First-principles data

L12 FePt3 in Pm-3m, #221 | DFT (PBEsol) (remark: not the ground state) | avg. Fermi velocity v_F 3.146 10⁵ m/s | spin polarisation in the vicinity of the Fermi level -38.38 % | maximum site-projected spin moment 3.197 μB | directionally averaged bare plasma frequency 5.860 eV | mean ρ_0 × λ over crystal directions 7.492 10⁻¹⁶ Ω m²; vs expt.: ordered moment = 3.3 μB (for Fe, neutron diffraction)
cubic BaMn7O12 in Im-3, #204 | PBE+U | lattice parameter along the a axis 7.590 Å
Ge4SSe3 in Pmc21 | rev-vdW-DF2 | harmonic mean of the directional hole effective masses 0.370 m_e
orthorhombic ZnSnPSb in I212121, #24 | SevenNet-l3i5 (machine-learned potential) | ΔE_f -0.13 eV atom⁻¹
monoclinic ordered AlP0.25As0.75 in Cm, #8, on the lattice of Ga4PAs3 | DFT (PBEsol) (remark: without LO-TO splitting) | highest optical phonon frequency at Γ 411 cm⁻¹
tetragonal EuIn2Si2 in P4mm, #99, +2.4% uniaxial strain along [001], other dimensions held | DFT (PBEsol) (remark: doubtful: the k-mesh, or the interpolation on it, may be too coarse) | DOS within ~0.2 eV of E_F 0.456 states/eV per atom | spin polarisation in the vicinity of the Fermi level 53.42 %
tetragonal ordered Zr0.5Hf0.5O2 in I-4m2, #119, -1.5% biaxial strain in the (001) plane | HSE06@PBE | computed lowest direct bandgap 6.464 eV
tetragonal SrSnO3, +3% biaxial strain in the (100) plane | r2SCAN meta-GGA | average of the two in-plane principal stresses (tension taken as positive) 8.267 GPa